According to DFT (LDA), LiAg7 [Fm-3m] (remark: without LO-TO splitting) has a top zone-centre optical mode of 296 cm^-1.

At the DFT-PBE level, Ti3VSi4 [Pmmm] (biaxially strained by +1.5% in the (010) plane) shows an average volume per atom of 14.4 Å³/atom.

According to RPBE, Be5Zr [P6/mmm] has an E_f of -0.24 eV atom⁻¹.

According to DFT-r2SCAN, Ge2Si [Imm2] (8 GPa) has a hole effective mass (harmonic mean over directions) of 0.154 mₑ.

At the DFT-PBE level, TiBiFe2O6 [R3] (biaxially strained by +1.5% in the (0001) plane) shows a mean density of states in a window of roughly ±0.2 eV centred on EF of 0.747 states/eV per atom and a largest atomic spin magnetic moment of 3.382 μ_B.

At the DFT-PBEsol level, SrInGe [Pnma] (+3% uniaxial strain along [100]) shows a longest Sr bond length in the first coordination shell of 3.766 Å and a mean strain normal to the load axis of -0.580 %.

At the DFT-PBE level, Pb2Ti2P3Cl3 [P-6m2] (1.5 GPa) shows a mean density of states in a window of roughly ±0.2 eV centred on EF of 0.382 states/eV per atom.

According to PET-OMat-S (machine-learned potential), Y2GaAlP4 [Cm] (remark: without LO-TO splitting) has a top zone-centre optical mode of 390 cm^-1.

According to DFT-r2SCAN, Mg6CdZnO8 [P2/m] (biaxially strained by +0.5% in the (010) plane) has an energy relative to the unstrained structure of 0.467 meV atom⁻¹ and an average of the two in-plane principal stresses (tension taken as positive) of 1.796 GPa.

According to DFT-PBE, Li2AsBiO6 [R3] has a computed min. direct gap of 1.863 eV.

At the MACE-MPA-0 (machine-learned potential) level, fluorite-type SrCl2 [Fm-3m] shows a B0 of 37 GPa. Experiment gives SrCl2 (Fm-3m) a bulk modulus of 36 GPa (fluorite, 298 K, isothermal, from single-crystal constants, Brillouin scattering elastic constants).

According to DFT-PBE, zirconia [Pca21] (biaxially strained by +3% in the (100) plane, cell otherwise fixed) (remark: without LO-TO splitting) has a top zone-centre optical mode of 654 cm^-1. As measured, unstrained ZrO2 (monoclinic, P21/c) has a highest zone-centre phonon of 753 cm⁻¹ (powder, Raman spectroscopy).

At the vdW-DF level, LaPd2As2 [I4/mmm] shows a computed bandgap of 0.00 eV. In experiments on it, the band gap is 0 eV (ThCr2Si2 type, collapsed tetragonal, a metal, no gap).

At the PW91 level, IrCo4 [I4/mmm] shows a total magnetic moment per atom of 1.19 Bohr magnetons per atom.

At the DFT-PBEsol level, SiWO5 [I4mm] (15 GPa) (remark: doubtful) shows a minimum first-shell coordination distance d_min of Si of 1.649 Å.

At the MS2 level, HfTa3C4 [C2/m] shows a mean density of states in a window of roughly ±0.2 eV centred on EF of 0.281 states/eV per atom.

According to RPBE, Al5P2As3 [R3m] has a me* of 0.34 mₑ.

According to GW (G₀W₀@PBE), hafnium titanate [Pmmn] has a computed bandgap of 3.75 eV. Measurements on HfTiO4 (orthorhombic, Pbcn) find an optical gap of 3.42 eV (film, annealed, indirect allowed transition, XPS Hf:Ti 0.38:0.62, optical absorption).

According to RPBE, Ga2Al2As3Bi [Pm] (-1% [100] uniaxial strain) has an energy relative to the unstrained structure of 0.697 meV atom⁻¹ and a uniaxial stress (+ tensile, − compressive) of -0.836 GPa.

According to DFT-PBEsol, LiCrPO4 [I-4] has an average volume per atom of 11.8 Å³/atom.

According to SevenNet-l3i5 (machine-learned potential), YScAlN3 [P21] has an average volume per atom of 14.0 Å³/atom.

At the non-SCC DFTB (tight binding) level, cubic diamond (carbon) (-3% [001] uniaxial strain) (remark: without LO-TO splitting) shows a top zone-centre optical mode of 1428 cm^-1. Measurements on unstrained C (diamond, Fd-3m) find a highest zone-centre phonon of 1332 cm⁻¹ (single crystal, T2g, Raman).

At the DFT (LDA) level, AgZn2InSe4 [Pm] (biaxially strained by -2.4% in the (001) plane) shows a cell length a of 6.601 Å, a lattice parameter b of 3.950 Å, a c-axis lattice parameter of 7.222 Å, a density of 5.903 g/cm^3, a nearest-neighbor distance averaged over all atoms of 2.430 Å and a minimum first-shell coordination distance d_min of In of 2.489 Å.

According to DFT-PBE, wurtzite AlP [P63mc] (+3% uniaxial strain along [1-100], other dimensions held) has an energy relative to the unstrained structure of 8.501 meV atom⁻¹ and a uniaxial stress (+ tensile, − compressive) of 4.278 GPa.